r2SCAN+rVV10 run on Hf2MgO6Zn (space group R3) finished: V/N = 11 Å³ per atom
GFN1-xTB (tight binding) run on gamma-silicon nitride (space group Fd-3m), -1.2% equibiaxial strain in (001) finished: V/N = 9 Å³ per atom [experiment: unstrained Si3N4 (P63/m): volume 10.39 Å³/atom (150 K, diffraction)]
r2SCAN run on PtPbSeTe (space group P4/mmm) finished: V/N = 25 Å³ per atom
PET-OMat-S (machine-learned potential) run on Co7Pd3 (space group P3m1), uniaxially strained by -0.5% along [1-100] finished: V/N = 12 Å³ per atom
PBEsol run on TiNiSi4 (space group P2/c) finished: V/N = 13 Å³ per atom
PBEsol run on AlAs3Ga2 (space group P3m1) finished: V/N = 23 Å³ per atom
r2SCAN run on Cu2Ru4Ta3Ti3 (space group P-3m1), +1.2% equibiaxial strain in (0001) finished: V/N = 15 Å³ per atom
SevenNet-0 (machine-learned potential) run on Al5Cu2NiRh2 (space group C2/m), uniaxially strained by -1.6% along [010] finished: V/N = 14 Å³ per atom
PW91 run on S2SeZn3 (space group P3m1), 6 GPa finished: V/N = 20 Å³ per atom
LDA run on AlBGa2N4 (space group Pm) finished: V/N = 9 Å³ per atom
MACE-MPA-0 (machine-learned potential) run on ordered AlSb0.75P0.25 (space group P-43m), uniaxially strained by +1% along [111] finished: V/N = 27 Å³ per atom
PBEsol run on ordered Zr0.5Ti0.5N (space group P4/mmm) finished: V/N = 11 Å³ per atom
PET-MAD-S 1.6 (machine-learned potential) run on GaLu2O6Sc (space group P-6m2) finished: V/N = 12 Å³ per atom
PBE run on cubic gallium antimonide finished: V/N = 30 Å³ per atom
MEAM (force field) run on wurtzite aluminum nitride, +1.6% equibiaxial strain in (11-20) finished: V/N = 11 Å³ per atom [experiment: unstrained AlN (P63mc): volume 10.43 Å³/atom (diffraction)]
PET-OMAD-S+D3(BJ) (machine-learned potential) run on GaIn3SSe3 (space group P3m1), +1.2% equibiaxial strain in (0001) finished: V/N = 26 Å³ per atom